MgZrZn (space group P4/nmm), +3.6% biaxial strain in the (001) plane by HSE06 => mean atomic volume 19.8 Å3/atom
AgLiB$_2$Te$_4$ (space group I$\bar{4}$, no. 82) by optB86b-vdW => mean atomic volume 23.7 Å3/atom
Mg-Pt-Cu-Ga compound MgPtCuGa (space group F$\bar{4}$3m, no. 216) by r2SCAN => mean atomic volume 14.5 Å3/atom
double perovskite Sr2AlTaO6 (space group Fm-3m), +2.4% uniaxial strain along [001] by r2SCAN => mean atomic volume 11.9 Å3/atom
Ta-W-Ir compound Ta$_2$WIr (space group Fm$\bar{3}$m, no. 225) by rSCAN => mean atomic volume 16.4 Å3/atom
Al$_5$N$_4$Sb (space group I$\bar{4}$m2, no. 119) by r2SCAN => mean atomic volume 13.5 Å3/atom
MgCN$_2$ (space group R$\bar{3}$m, no. 166) by B3PW91 => mean atomic volume 7.1 Å3/atom
Fr$_2$AsOCl$_4$F (space group I4mm, no. 107) by r2SCAN => mean atomic volume 29.6 Å3/atom
ordered Cd$_{0.25}$Hg$_{0.75}$Te (space group Amm2, no. 38) by HSE12 => mean atomic volume 35.0 Å3/atom
LaGeAl (space group P6$_3$/mmc, no. 194) by vdW-DF-cx => mean atomic volume 23.3 Å3/atom [expt.: LaGeAl (I41md): volume = 23.23 Å³/atom (diffraction)]
magnesium lead zinc selenide MgPb$_2$Zn$_2$Se$_5$ (space group I$\bar{4}$m2, no. 119) by PET-MAD-S 1.6 (machine-learned potential) => mean atomic volume 29.2 Å3/atom
ZnSr$_2$O$_2$Br$_2$ (space group C2/m, no. 12), (100) in-plane biaxial strain of +0.5% by MACE-MPA-0 (machine-learned potential) => mean atomic volume 22.5 Å3/atom
Hf-Cu-Al compound HfCuAl (space group P4/nmm, no. 129) by r2SCAN => mean atomic volume 16.5 Å3/atom
barium oxide BaO (space group F$\bar{4}$3m, no. 216) by r2SCAN => mean atomic volume 26.0 Å3/atom
cadmium oxide CdO (space group R3m, no. 160) by HSE06 => mean atomic volume 16.3 Å3/atom [expt.: CdO (Fm-3m): volume = 12.94 Å³/atom (diffraction)]
Ba-Hg-In compound Ba$_2$HgIn (space group Fm$\bar{3}$m, no. 225) by LDA => mean atomic volume 34.1 Å3/atom